When the (001) surface plane of InPt<sub>2</sub>Hf<sub>2</sub>Sb in I-42d (terminated by Hf<sub>2</sub>InSb over 2 Pt) is calculated with r²SCAN, the WF is 3.73 eV.
When the (100) surface plane of InNb<sub>5</sub>Ta<sub>4</sub> in P4/mmm (terminated by Ta<sub>4</sub>In over 5 Nb) is calculated with r²SCAN, the WF is 3.54 eV.
We ran r2SCAN+rVV10 on the (102) surface plane of In<sub>3</sub>Cu<sub>3</sub>SiSe<sub>8</sub> in P-4 (terminated by Se over Cu and CuSiSe) and found that its WF is 5.05 eV.
When the (001) surface plane of ZnYAsO in P4/nmm (terminated by a half layer of Zn over As) is calculated with r²SCAN, the WF is 4.72 eV.
When the (101) surface plane of orthorhombic PdTi martensite (terminated by Ti over Ti) is calculated with r²SCAN, the WF is 3.71 eV.
We ran r²SCAN on the (102) surface of Ba4SrAu3 in Cc (ending in BaAu0.5 (out of Ba4SrAu2) over half a plane of Au, Ba3Sr0.5Au1.5 (out of Ba4SrAu2) and Au) and found that its WF is 2.37 eV.
We ran r²SCAN on the (10-11) surface plane of Au<sub>2</sub>Th in P6/mmm (terminated by Au over Th) and found that its WF is 3.59 eV.
We ran r²SCAN on the (001) surface plane of Rh<sub>2</sub>SrB<sub>2</sub> in Fddd (terminated by Rh over SrB<sub>2</sub>) and found that its WF is 3.02 eV.
We ran r²SCAN on the (111) surface plane of InAg<sub>2</sub>Mg in Fm-3m (terminated by a half layer of Ag over In) and found that its WF is 4.14 eV.
We ran r²SCAN on the (111) surface plane of Al<sub>2</sub>Er in Fd-3m (terminated by 3 Al over Er) and found that its WF is 4.42 eV.
We ran r²SCAN on the (0001) surface plane of Pb<sub>2</sub>Ni<sub>3</sub>S<sub>2</sub> in R-3m (terminated by a half layer of Pb over S) and found that its WF is 4.39 eV.
We ran r²SCAN on the (0001) surface plane of 6H-Ir<sub>2</sub>FeBa<sub>3</sub>O<sub>9</sub> (terminated by Fe over 3 O) and found that its WF is 2.88 eV.
We ran r²SCAN on the (10-11) surface plane of delafossite NiAgO<sub>2</sub> in R-3m (terminated by O over Ni) and found that its WF is 6.88 eV.
We ran r²SCAN on the (11-21) surface of LaMgZn in P-62m (ending in half a plane of MgZn over La) and found that its WF is 3.32 eV.
We ran r2SCAN+rVV10 on the (01-13) surface of 1T-VSe2 in P-3m1 (ending in Se over V) and found that its WF is 5.54 eV. In the lab, VSe2 (P-3m1) shows a work function of 5 eV (film, 1 layer, 300 K, synchrotron photoemission).
When the (10-10) surface plane of Sn<sub>2</sub>Nb<sub>3</sub>ZrC<sub>2</sub> in P3m1 (terminated by Sn (out of Nb<sub>2</sub>Sn) over ZrNb (out of ZrNbSn) and 2 C) is calculated with r²SCAN, the WF is 3.62 eV.
When the (100) surface of B2 IrAl in Pm-3m (ending in half a plane of Al over Ir) is calculated with r²SCAN, the WF is 4.16 eV.
When the (10-1) surface plane of Sc<sub>6</sub>PS<sub>5</sub> in C2/m (terminated by Sc<sub>6</sub>PS<sub>5</sub> over Sc<sub>6</sub>PS<sub>5</sub>) is calculated with r²SCAN, the WF is 2.78 eV.
We ran r²SCAN on the (10-11) surface of Ca2RhAl3 in P63/mmc (ending in half a plane of Al over Rh) and found that its WF is 3.43 eV.
We ran r²SCAN on the (01-12) surface plane of delafossite CrPdO<sub>2</sub> (terminated by O over PdCr) and found that its WF is 4.70 eV.
When the (011) surface plane of ZrSc<sub>2</sub>N in Immm (terminated by Zr over Sc) is calculated with r²SCAN, the WF is 3.25 eV.
When the (10-13) surface plane of Ti<sub>3</sub>Hf<sub>2</sub>N<sub>4</sub> in P-3m1 (terminated by Ti over HfN<sub>2</sub>, Ti and HfN<sub>2</sub>) is calculated with r²SCAN, the WF is 2.89 eV.
When the (110) surface plane of CsCl-type RhMg (terminated by RhMg over RhMg) is calculated with r²SCAN, the WF is 4.32 eV.
When the (111) surface plane of Zn<sub>2</sub>Ta<sub>3</sub>N in P4<sub>1</sub>32 (terminated by 3 Zn over 3 Ta) is calculated with r²SCAN, the WF is 4.55 eV.
When the (211) surface of Ta3Sn in Pm-3n (ending in Ta over TaSn) is calculated with r²SCAN, the WF is 4.01 eV.
When the (10-10) surface plane of IrLi<sub>2</sub>Si<sub>3</sub> in P6<sub>3</sub>/mmc (terminated by Li<sub>2</sub>Si over 2 Si) is calculated with r²SCAN, the WF is 3.80 eV.
When the (101) surface plane of IrCa<sub>4</sub> in I4<sub>1</sub>/amd (terminated by Ca over Ca and 2 Ca) is calculated with r²SCAN, the WF is 2.76 eV.
We ran r²SCAN on the (311) surface plane of Cr<sub>4</sub>AlSe<sub>8</sub> in F-43m (terminated by Se (out of 3 Se) over Se, Al and 2 Cr) and found that its WF is 5.74 eV.
When the (110) surface plane of fcc Pb (terminated by Pb over Pb) is calculated with r²SCAN, the WF is 3.78 eV. In the lab, Pb (Fm-3m) shows a work function of 4 eV (value at 0 K).
When the (10-11) surface plane of FeMn<sub>3</sub>Si<sub>4</sub> in R3 (terminated by MnSi over MnSi and Fe) is calculated with r²SCAN, the WF is 4.29 eV.
When the (10-11) surface of Zr6ON in R32 (ending in half a plane of Zr over N, Zr and Zr) is calculated with r²SCAN, the WF is 3.17 eV.
When the (110) surface plane of Pt<sub>7</sub>Co in Fm-3m (terminated by CoPt<sub>3</sub> over 4 Pt) is calculated with r²SCAN, the WF is 4.98 eV.